First-principles data

Compound; Space group; System; measured; Theory; Remark; Result
WTi3CN3; No. 156; under uniaxial strain of +1.5% in the [11-20] direction; -; r2SCAN; -; density of states within about 0.2 eV of the Fermi level 0.650 states/eV per atom
SbAlSe2Te; -; sheet; -; PET-OMat-S+D3(BJ) (machine-learned potential); -; lowest optical phonon at the zone centre (negative if imaginary) 36.30 cm⁻¹
SnPtS2Se2; -; two-dimensional crystal, +1.2% in-plane biaxial strain; -; RPBE; doubtful; electron affinity 4.8 eV
TiSiC2; No. 160; in the ZrSiC2 lattice; -; PBEsol; doubtful; static dielectric constant 22
Hg3Zn3S5Se; P3m1; -; -; MACE-MPA-0+D3(BJ) (machine-learned potential); -; formation energy -0.5 eV per atom
CaBr2; -; two-dimensional crystal; -; PBE; -; ionization energy 7.6 eV
Hg4ZnSeTe4; I-4; -; -; PBEsol; -; volume 31 Å³ per atom
TiSi6C7; No. 160; under uniaxial strain of -0.75% in the [0001] direction; -; GFN1-xTB (tight binding); -; "hole mass (harmonic mean over directions) 1.290 m_e; energy relative to the unstrained cell 0.677 meV/atom; uniaxial stress, positive in tension -2.561 GPa"
AgSbCl4; No. 12; -; -; PBE+D3(BJ); doubtful; electron effective mass 0.78 electron masses
LiCd2; No. 191; in the LiAg2 lattice; -; PBE+D3(BJ); without LO-TO splitting; highest zone-center phonon 285 cm⁻¹
InGa2As3; No. 20; -; -; PBEsol; -; "density 5.431 g/cm³; mean distance to the nearest neighbour 2.484 Å; lattice constant a 5.814 Å; lattice constant b 17.37 Å; lattice constant c 5.801 Å"
1T-TiSe2; -; pressurized to 1.5 GPa; -; LDA; -; "density of states within about 0.2 eV of the Fermi level 0.320 states/eV per atom; mean Fermi velocity 4.703 10⁵ m/s"
In3Ga3WO12; No. 146; -; -; PBE; -; calculated smallest direct gap 2.448 eV
Hg6SeS2Te3; No. 157; in the Cd6SeS2Te3 lattice; -; Stillinger-Weber (force field); without LO-TO splitting; highest zone-center phonon 325 cm⁻¹
L12 CuNi3; -; pressurized to 8 GPa; -; LDA; without LO-TO splitting; highest zone-center phonon 329 cm⁻¹
orthorhombic ZnGeN2; Pna21; -; ZnGeN2 (Pna21): refractive index = 2.46 (film, at 632.8 nm, along c, ellipsometry); PBE; -; "lowest optical phonon at the zone centre (negative if imaginary) 125.2 cm⁻¹; mean electronic relative permittivity 6.158; long-wavelength refractive index (mean over directions) 2.482"
GaAlP2; No. 8; under uniaxial strain of -1.2% in the [010] direction; -; SevenNet-l3i5 (machine-learned potential); -; volume 21 Å³ per atom
WMoN2; No. 25; under uniaxial strain of -0.75% in the [010] direction; -; PBEsol; -; "density of states within about 0.2 eV of the Fermi level 0.511 states/eV per atom; mean Fermi velocity 5.424 10⁵ m/s; energy relative to the unstrained cell 1.036 meV/atom; uniaxial stress, positive in tension -4.535 GPa"
ZrIr3B2; No. 191; -; -; PBEsol; -; density of states within about 0.2 eV of the Fermi level 0.381 states/eV per atom
ZrTiO4; No. 8; biaxially strained by +3% in the (001) plane; unstrained ZrTiO4 (alloy, Pbcn): band gap = 3.65 eV (diffuse reflectance at room temperature); PBEsol; -; calculated band gap 2.1 eV
LiAgFeF4; No. 7; -; -; r2SCAN; -; magnetic moment 0.0 μB per atom
YCu2InO4; No. 164; -; -; PBE; -; calculated smallest direct gap 0.957 eV
GaAlAs2; No. 46; -; -; PBEsol; doubtful: it includes the strain energy of another functional's geometry; energy relative to the R3m order 0.558 meV/atom
ScVI6; P-31m; -; -; LDA; -; magnetic moment 0.2 μB per atom
V3Al2C; No. 213; -; -; PBE; -; largest spin moment on one atom 0.000 μB
Pt2NiCu9; P4/mmm; -1% biaxial strain in the (110) plane; -; SevenNet-0 (machine-learned potential); -; volume 12 Å³ per atom
Zn2PBr; No. 156; -; -; LAK; doubtful: it includes the strain energy of another functional's geometry; formation energy -0.6 eV per atom
Pb2ZrNbO6; No. 99; -; -; LDA; -; density of states within about 0.2 eV of the Fermi level 0.414 states/eV per atom
Zr2N2O; No. 139; -; -; SevenNet-l3i5 (machine-learned potential); -; formation energy -2.1 eV per atom
low quartz (SiO2); -; biaxially strained by -1.6% in the (0001) plane; -; LDA; -; strain normal to the (0001) plane 0.364 %
MgPbO2; No. 99; -; -; LDA; -; hole mass (harmonic mean over directions) 1.312 m_e
Sc3AlN4; No. 11; biaxially strained by -1.2% in the (001) plane; -; PET-MAD-S 1.6 (machine-learned potential); -; "energy relative to the unstrained cell 5.028 meV/atom; mean in-plane stress, positive in tension -6.504 GPa"